Simulation summary

When RbY3S4 [R-3m] is calculated with r2SCAN, the net magnetic moment μ is 0.0 μB/atom.
When Zr3HfO8 [I-42m, No. 121] is calculated with PBE0 (remark: without LO-TO splitting), the maximum zone-center phonon frequency (no LO-TO splitting) is 716 1/cm.
When a (010) slab of SrAs2S4 [P1, No. 1] is calculated with r²SCAN+rVV10, the E_surf is 0.4 J m⁻².
When VTi2O5 [C2/c, No. 15] is calculated with r²SCAN+U with independent particles and r²SCAN+U's gap, the variation of the optical absorption onset with polarisation is 0.13 eV, the independent-particle electronic dielectric constant is 10.30, the absorption coefficient at 589 nm is 14.75 per μm and the theoretical maximum solar cell efficiency for a film 30 nm thick is 9.5 %.
When a (221) slab of WThB4 [Cmmm, No. 65] is calculated with r2SCAN, the E_surf is 2.3 J m⁻².
When alpha-PdBi2 [C2/m] is calculated with r²SCAN+rVV10, the average volume per atom is 25 A^3/atom. When it is measured, the volume is 24.95 Å³/atom (diffraction).
When Cs2S2 [Immm] is calculated with r2SCAN, the formation enthalpy is -1.1 eV/atom.
We ran full matrix elements in PBEsol, on HSE06's bands on PbCl2-type BaBrCl and found that its μe from full e–ph matrix elements is 16 cm²/(V s) and its hole mobility calculated with full matrix elements is 4 cm²/(V s).
When CdAs2 [I4122, No. 98] (start: HSE06) is calculated with GW (G0W0@HSE06), the calculated VBM–CBM gap is 1.0 eV. Experiment gives it a band gap of 1.0 eV (approximate value, crystalline).
When a (111) slab of Ga3Ni4Sc2 [Cmce, No. 64] (spin-restricted) is calculated with r2SCAN, the E_surf is 1.6 J m⁻².
We ran HSE06 with spin-orbit coupling where it matters, over all directions on ZnKAs [P-6m2, No. 187] and found that its effective mass of electrons is 0.12 m_e.
We ran r2SCAN on BeCdSi2N4 [I-4, No. 82] and found that its net magnetic moment μ is 0.0 μB/atom.
We ran derived from AMSET without the carriers' screening of phonons (r²SCAN's bands fitted to HSE06's, with spin-orbit coupling), and from the phonons' Boltzmann equation (r²SCAN+rVV10) on MgGeP2 [I-42d, No. 122] and found that its ZT_max (n-type, T = 900 K, κph scaled from 300 K) is 0.348.
We ran an optimally tuned hybrid (PBE-based, with a spin-orbit correction) on TiLa2O5 [Pnma, No. 62] and found that its calculated band gap indirectness (E_dir − Eg) from the optimally tuned hybrid is 0.14 eV.
When YInS3 [P21/m] is calculated with HSE06, the net magnetic moment μ is 0.0 μB/atom.
We ran r2SCAN on Ruddlesden–Popper Ti2Sr3O7 and found that its average volume per atom is 13 A^3/atom. When it is measured, the volume is 12.92 Å³/atom (diffraction).
When Ca5Ge3O11 [P-1, No. 2] is calculated with r²SCANh, the net magnetic moment μ is 0.0 μB/atom.
We ran Eliashberg theory (on r²SCAN's linear response, with PBEsol's spin-orbit correction) on V2TaC [Cmcm, No. 63] and found that its electronic heat capacity coefficient calculated with r2SCAN, after any correction for spin-orbit interaction is 4.14 mJ/(mol K²), its anisotropic Eliashberg Tc with the r2SCAN functional (incl. SOC correction, if any) is 0.0 K, its EPC constant λ is 0.22, its superconducting critical temperature Tc from the isotropic Eliashberg equations is 0.0 K, its electron–phonon coupling constant times mean square phonon energy (r2SCAN, including any spin–orbit correction) is 289 meV² and its r2SCAN logarithmically averaged phonon energy ħω_log, with the spin-orbit coupling correction if any is 29.0 meV.
We ran r2SCAN on Pt7ScCa2As3 [I-4m2, No. 119] and found that its average volume per atom is 18 A^3/atom.
When CuLiO [I4/mmm, No. 139] is calculated with r²SCAN+U, the average volume per atom is 11 A^3/atom. In the lab, it shows a volume of 11.50 Å³/atom (diffraction).
We ran r²SCAN+rVV10 on Au2HgGeTe3Se [Cm, No. 8] and found that its average volume per atom is 29 A^3/atom.
We ran r2SCAN on Mn2Co4NiSiB2 [P4/mbm] and found that its largest local moment is 3.44 μB, its volume magnetization μ0M is 1.16 T, its Fermi-level spin polarization magnitude is 47 % and its energy change from FM to the most stable non-FM ordering is 47 meV per magnetic atom.
We ran r2SCAN on YbSe2 [P4/nmm, No. 129] and found that its shear modulus μ is 29 GPa and its E-modulus is 77 GPa.
When CoFeSi [Pnma, No. 62] is calculated with r2SCAN, the crystallographic density Dx is 7.17 g/cc, the decomposition energy (negative if stable) is 130 meV per atom, the E_coh is 4.94 eV/atom and the D(EF) is 0.63 per eV per atom.